When intermetallic Fe2CoPd3Ni2 (Pmmm) is calculated with LDA, the length of lattice vector a is 3.573 Å, the lattice parameter b is 3.707 Å, the unit-cell edge length c is 7.233 Å, the crystal density is 10.53 g cm⁻³ and the average nearest-neighbor distance is 2.504 Å. We ran GGA-PBEsol on TiSiO4 (C2) (+0.5% biaxial strain in the (001) plane) and found that its length of lattice vector a is 5.626 Å, its lattice parameter b is 9.745 Å, its unit-cell edge length c is 9.042 Å, its crystal density is 1.875 g cm⁻³, its average nearest-neighbor distance is 1.668 Å and its minimum first-shell coordination distance d_min of Ti is 1.802 Å. We ran PBE+D3(BJ) on ZrPCl (P3m1) (biaxial ε∥ = -1.2%, (0001) plane) and found that its length of lattice vector a is 3.612 Å, its unit-cell edge length c is 5.930 Å, its crystal density is 3.907 g cm⁻³, its average nearest-neighbor distance is 2.563 Å, its minimum first-shell coordination distance d_min of Cl is 2.702 Å and its longest Cl bond length in the first coordination shell is 2.702 Å. We ran GGA-PBE on the lanthanum cerium bromide LaCeBr6 (P-6) and found that its length of lattice vector a is 8.178 Å, its unit-cell edge length c is 4.429 Å, its crystal density is 4.910 g cm⁻³, its average nearest-neighbor distance is 3.078 Å, its minimum first-shell coordination distance d_min of Br is 3.068 Å and its longest Br bond length in the first coordination shell is 3.727 Å. When rock-salt HfN is calculated with GGA-PBE, the length of lattice vector a is 4.534 Å, the crystal density is 13.71 g cm⁻³ and the average nearest-neighbor distance is 2.267 Å. In experiments on it, a = 4.51 Å (cubic, combustion-synthesized powder) and the density is 14 g/cm³. When the magnesium manganese oxide Mg3MnO4 (C2/m) is calculated with GGA-PBEsol, the length of lattice vector a is 10.03 Å, the lattice parameter b is 2.999 Å, the unit-cell edge length c is 5.233 Å, the crystal density is 4.112 g cm⁻³, the average nearest-neighbor distance is 2.109 Å and the ∠(a, c) of the conventional cell is 100.2 degrees. When the tantalum vanadium nitride TaVN2 (P-6m2) (pressure: 12 GPa) is calculated with r²SCAN, the length of lattice vector a is 2.824 Å, the unit-cell edge length c is 5.475 Å, the crystal density is 11.41 g cm⁻³, the average nearest-neighbor distance is 2.104 Å, the minimum first-shell coordination distance d_min of N is 2.077 Å and the longest N bond length in the first coordination shell is 2.182 Å. When InBP2 (R3m) is calculated with GGA-PBE, the length of lattice vector a is 3.681 Å, the unit-cell edge length c is 18.91 Å, the crystal density is 4.210 g cm⁻³, the average nearest-neighbor distance is 2.136 Å, the minimum first-shell coordination distance d_min of In is 2.449 Å and the longest In bond length in the first coordination shell is 2.541 Å. We ran GGA-PBEsol on the ruthenium platinum oxide RuPtO4 (Cmmm) (under uniaxial strain of +0.5% in the [010] direction) and found that its length of lattice vector a is 6.363 Å, its lattice parameter b is 6.398 Å, its unit-cell edge length c is 3.129 Å, its crystal density is 9.390 g cm⁻³, its average nearest-neighbor distance is 1.955 Å and its minimum first-shell coordination distance d_min of Pt is 1.993 Å. We ran GGA-PBE on the iron nickel oxide FeNiO2 (C2/m) (biaxial ε∥ = -1%, (100) plane) and found that its length of lattice vector a is 5.415 Å, its lattice parameter b is 2.876 Å, its unit-cell edge length c is 5.105 Å, its crystal density is 6.392 g cm⁻³, its average nearest-neighbor distance is 2.090 Å and its minimum first-shell coordination distance d_min of O is 2.085 Å. We ran GGA-PBE on the scandium iron germanide Sc3Fe4Ge4 (Immm) and found that its length of lattice vector a is 3.982 Å, its lattice parameter b is 6.745 Å and its unit-cell edge length c is 12.84 Å. When GeSi2N4 (Pm) (biaxial ε∥ = -3.6%, (100) plane) is calculated with LDA, the length of lattice vector a is 7.795 Å, the lattice parameter b is 2.845 Å, the unit-cell edge length c is 7.449 Å, the crystal density is 4.212 g cm⁻³, the average nearest-neighbor distance is 1.718 Å and the minimum first-shell coordination distance d_min of Si is 1.692 Å. When TaNbCN (P-6) is calculated with GGA-PBE, the length of lattice vector a is 5.279 Å, the unit-cell edge length c is 5.925 Å, the crystal density is 10.45 g cm⁻³, the average nearest-neighbor distance is 2.110 Å, the minimum first-shell coordination distance d_min of C is 2.115 Å and the longest C bond length in the first coordination shell is 2.176 Å. We ran GGA-PBE on the rubidium scandium oxide RbScO2 (P6_3/mmc) (biaxial ε∥ = -4.5%, (0001) plane) and found that its length of lattice vector a is 3.137 Å, its unit-cell edge length c is 13.08 Å, its crystal density is 4.838 g cm⁻³, its average nearest-neighbor distance is 2.301 Å, its minimum first-shell coordination distance d_min of O is 2.133 Å and its longest O bond length in the first coordination shell is 2.133 Å. Experimentally, unstrained RbScO2 (P63/mmc) has a = 3.251, c = 12.786 Å (diffraction). We ran GGA-PBEsol on the iron lead tantalum oxide FePb2TaO6 (Fm-3m) (biaxial ε∥ = +1%, (111) plane) and found that its length of lattice vector a is 8.009 Å, its crystal density is 9.663 g cm⁻³, its average nearest-neighbor distance is 2.156 Å, its minimum first-shell coordination distance d_min of Pb is 2.812 Å, its longest Pb bond length in the first coordination shell is 2.849 Å and its lattice strain perpendicular to the (111) planes is -0.831 %. We ran PBE+D3(BJ) on Sn3S4Se2 (P-3m1) (biaxial ε∥ = -1.5%, (0001) plane) and found that its length of lattice vector a is 3.667 Å, its unit-cell edge length c is 17.81 Å, its crystal density is 5.142 g cm⁻³, its average nearest-neighbor distance is 2.604 Å, its minimum first-shell coordination distance d_min of S is 2.582 Å and its longest S bond length in the first coordination shell is 2.584 Å. We ran GGA-PBE on ZnSiO3 (R32) (biaxial ε∥ = +1%, (0001) plane) and found that its length of lattice vector a is 5.020 Å, its unit-cell edge length c is 12.83 Å, its crystal density is 5.032 g cm⁻³, its average nearest-neighbor distance is 1.861 Å, its minimum first-shell coordination distance d_min of Si is 1.810 Å and its longest Si bond length in the first coordination shell is 1.867 Å. Experiment gives unstrained ZnSiO3 (amorphous) a density of 3.86 g/cm³ (glass). When C11b CuZr2 is calculated with GGA-PBE, the length of lattice vector a is 3.227 Å, the unit-cell edge length c is 11.20 Å, the crystal density is 7.005 g cm⁻³ and the average nearest-neighbor distance is 2.863 Å. Experiment gives it a = 3.22, c = 11.183 Å (C11b). When Al4As3PO16 (I-4) (+3% uniaxial strain along [001]) is calculated with GGA-PBE, the length of lattice vector a is 7.192 Å, the unit-cell edge length c is 15.66 Å, the crystal density is 2.541 g cm⁻³, the average nearest-neighbor distance is 1.680 Å, the minimum first-shell coordination distance d_min of Al is 1.757 Å and the longest Al bond length in the first coordination shell is 1.767 Å. We ran GGA-PBEsol on FeB-type YNi (Pnma) and found that its length of lattice vector a is 7.044 Å, its lattice parameter b is 4.065 Å, its unit-cell edge length c is 5.402 Å, its crystal density is 6.338 g cm⁻³ and its average nearest-neighbor distance is 2.658 Å. When it is measured, a = 7.12 Å (single crystal, single-crystal rotation and Weissenberg X-ray photographs, on the paper's own axes). We ran r²SCAN on the titanium sulfide Ti5S8 (C2/m) (biaxial ε∥ = +2.4%, (001) plane) and found that its length of lattice vector a is 11.81 Å, its lattice parameter b is 7.047 Å, its unit-cell edge length c is 8.264 Å, its crystal density is 3.367 g cm⁻³, its average nearest-neighbor distance is 2.426 Å and its minimum first-shell coordination distance d_min of S is 2.388 Å. When a sheet of TiSSe is calculated with GGA-PBEsol, the length of lattice vector a is 3.408 Å, the average nearest-neighbor distance is 2.440 Å, the thickness excluding van der Waals radii is 2.970 Å, the minimum first-shell coordination distance d_min of Se is 2.551 Å and the longest Se bond length in the first coordination shell is 2.551 Å. We ran GGA-PBEsol on Ti5W3C4 (R3m) (-1% biaxial strain in the (0001) plane) and found that its length of lattice vector a is 2.984 Å, its unit-cell edge length c is 57.94 Å, its crystal density is 9.355 g cm⁻³, its average nearest-neighbor distance is 2.086 Å, its minimum first-shell coordination distance d_min of Ti is 2.059 Å and its longest Ti bond length in the first coordination shell is 2.092 Å. We ran GGA-PBEsol on the strontium iron vanadium oxide Sr2FeVO6 (P4/mmm) (pressure: 16 GPa) and found that its length of lattice vector a is 3.727 Å, its unit-cell edge length c is 7.358 Å, its crystal density is 6.141 g cm⁻³, its average nearest-neighbor distance is 1.991 Å, its minimum first-shell coordination distance d_min of V is 1.817 Å and its longest V bond length in the first coordination shell is 1.864 Å.